DFT results

HfSnO4 (P21/c) | DFT (PBEsol) | a-axis lattice constant: 5.780 angstrom | b-axis length: 4.790 angstrom | c: 5.762 angstrom | theoretical density: 8.123 g/cm3 | average nearest-neighbor distance: 2.065 angstrom | conventional unit cell angle β: 112.2 deg
Ta2Si3C5 (I-4m2), (001) in-plane biaxial strain of +0.8% | DFT (PBEsol) | a-axis lattice constant: 3.212 angstrom | c: 23.18 angstrom | theoretical density: 7.032 g/cm3 | average nearest-neighbor distance: 1.950 angstrom | smallest first-neighbour distance of tantalum: 2.064 angstrom | distance from Ta to its farthest first-shell neighbor: 2.077 angstrom
YbTiWO6 (P4mm) | DFT (PBEsol) | a-axis lattice constant: 3.819 angstrom | c: 7.789 angstrom | theoretical density: 7.320 g/cm3 | average nearest-neighbor distance: 1.945 angstrom
HfZrSi2O8 (I-4m2), (001) in-plane biaxial strain of +4.5% | DFT (PBEsol) | a-axis lattice constant: 6.904 angstrom | c: 5.846 angstrom | theoretical density: 5.409 g/cm3 | average nearest-neighbor distance: 1.747 angstrom | smallest first-neighbour distance of zirconium: 2.224 angstrom | distance from Zr to its farthest first-shell neighbor: 2.240 angstrom
ordered AlAs0.2Sb0.8 (R3m), (0001) in-plane biaxial strain of -2% | DFT (PBEsol) | a-axis lattice constant: 4.209 angstrom | c: 53.22 angstrom | theoretical density: 4.251 g/cm3 | average nearest-neighbor distance: 2.580 angstrom | smallest first-neighbour distance of aluminum: 2.467 angstrom | distance from Al to its farthest first-shell neighbor: 2.665 angstrom
PdNi (R-3m), (0001) in-plane biaxial strain of +1.5% | DFT (PBEsol) | a-axis lattice constant: 2.691 angstrom | c: 12.38 angstrom | theoretical density: 10.60 g/cm3 | average nearest-neighbor distance: 2.583 angstrom | smallest first-neighbour distance of palladium: 2.583 angstrom | distance from Pd to its farthest first-shell neighbor: 2.691 angstrom
HgZnTe2 (P-4m2), -1.5% biaxial strain in the (110) plane | DFT (PBE) | a-axis lattice constant: 4.533 angstrom | c: 6.359 angstrom | theoretical density: 6.629 g/cm3 | average nearest-neighbor distance: 2.731 angstrom | smallest first-neighbour distance of mercury: 2.850 angstrom | distance from Hg to its farthest first-shell neighbor: 2.850 angstrom
Mn3NiSi2O8 (Imma) | PBE+U | a-axis lattice constant: 5.879 angstrom | b-axis length: 11.85 angstrom | c: 8.654 angstrom
CuI (P3m1), +2% biaxial strain in the (0001) plane | r2SCAN+D3(BJ) | a-axis lattice constant: 4.179 angstrom | c: 21.29 angstrom | theoretical density: 5.892 g/cm3 | average nearest-neighbor distance: 2.581 angstrom | smallest first-neighbour distance of iodine: 2.579 angstrom | distance from I to its farthest first-shell neighbor: 2.679 angstrom; vs lab value: unstrained CuI (F-43m): density = 5.62 g/cm³ (288 to 298 K)
ZrRu3C (Pm-3m), at 4 GPa | DFT (PBEsol) | a-axis lattice constant: 4.028 angstrom | theoretical density: 10.32 g/cm3 | average nearest-neighbor distance: 2.181 angstrom | smallest first-neighbour distance of ruthenium: 2.014 angstrom | distance from Ru to its farthest first-shell neighbor: 2.014 angstrom | volume change: -1.353 %
α-Sn (Fd-3m) | r2SCAN meta-GGA | a-axis lattice constant: 6.565 angstrom | theoretical density: 5.575 g/cm3 | average nearest-neighbor distance: 2.843 angstrom; vs lab value: a = 6.46 Å (gray tin, diamond, 298 K), density = 5.8 g/cm³ (gray tin, diamond type)
Eu2Mn15Ga2C3 (R-3m) | PBE+U | a-axis lattice constant: 8.754 angstrom | c: 12.69 angstrom
CaMg2Bi2 (P-3m1) | DFT (PBEsol) | a-axis lattice constant: 4.735 angstrom | c: 7.592 angstrom | theoretical density: 5.707 g/cm3 | average nearest-neighbor distance: 2.988 angstrom | smallest first-neighbour distance of magnesium: 2.916 angstrom | distance from Mg to its farthest first-shell neighbor: 2.973 angstrom; vs lab value: a = 4.733, c = 7.678 Å (CaAl2Si2 type, trigonal, 300 K, neutron powder diffraction), density = 5.8 g/cm³ (Al2CaSi2 type, direct density measurement)
SrCaSn2O6 (Fm-3m) | r2SCAN meta-GGA | a-axis lattice constant: 8.091 angstrom | theoretical density: 5.782 g/cm3 | average nearest-neighbor distance: 2.190 angstrom | smallest first-neighbour distance of calcium: 2.861 angstrom | distance from Ca to its farthest first-shell neighbor: 2.861 angstrom
VMoGeSi3 (Amm2), at 3 GPa | r2SCAN meta-GGA | a-axis lattice constant: 4.499 angstrom | b-axis length: 4.505 angstrom | c: 7.842 angstrom | theoretical density: 6.348 g/cm3 | average nearest-neighbor distance: 2.564 angstrom | smallest first-neighbour distance of molybdenum: 2.566 angstrom
LaYAl2O6 (R32), (0001) in-plane biaxial strain of +1.6% | DFT (PBEsol) | a-axis lattice constant: 5.400 angstrom | c: 12.77 angstrom | theoretical density: 5.838 g/cm3 | average nearest-neighbor distance: 2.004 angstrom | smallest first-neighbour distance of yttrium: 2.294 angstrom | distance from Y to its farthest first-shell neighbor: 2.294 angstrom